First-principles data

formula & space group & system & functional & volume per atom [Å³/atom] & measured \\
\hline
hexagonal TiTaAlC & P$\bar{6}$m2 & P = 8 GPa & GGA-PBEsol & 13.2 & - \\
In2GaAl3P6 & P-4m2 & -2% biaxial strain in the (110) plane & PET-OMat-S (machine-learned potential) & 22.1 & - \\
monoclinic La$_2$TaPO$_8$ & Cm & - & GGA-PBE & 12.7 & - \\
2H delafossite AgCoO$_2$ & - & - & SevenNet-0 (machine-learned potential) & 11.5 & - \\
rhombohedral AuGaC$_2$O$_6$ & R$\bar{3}$ & - & LDA & 10.3 & - \\
monoclinic SiGe & Cm & - & GGA-PBE & 22.1 & - \\
hexagonal IrAl$_5$Cu & P$\bar{6}$m2 & +4.5% biaxial strain parallel to (0001) & PET-OMAD-S (machine-learned potential) & 15.5 & - \\
ZnSiSe3 & Cm & at 2 GPa & rVV10 & 23.0 & - \\
K4GeCS6 & P-62m & - & r²SCAN & 28.3 & - \\
Zn5S3Te2 & C2 & +1% uniaxial strain along [010] & Stillinger-Weber (force field) & 23.4 & - \\
famatinite (Cu$_3$SbS$_4$) & - & - & r²SCAN & 19.4 & volume 19.55 Å³/atom (diffraction) \\
GaAs & - & uniaxially strained by -2% along [001] & Tersoff (force field) & 22.4 & unstrained GaAs (F-43m): volume 22.59 Å³/atom (diffraction) \\
TaW3S6Te2 & P-6m2 & - & PBE+D3(BJ) & 19.2 & - \\
zinc-blende ZnO & - & - & r²SCAN & 11.9 & ZnO (P63mc): volume 11.90 Å³/atom (298 K, diffraction) \\
rhombohedral Hg$_2$TeS & R$\bar{3}$m & - & LDA & 23.0 & - \\
monoclinic Pb$_2$Hg$_2$SeTe$_3$ & Cm & uniaxially strained by -1.2% along [010] & SevenNet-0 (machine-learned potential) & 35.7 & - \\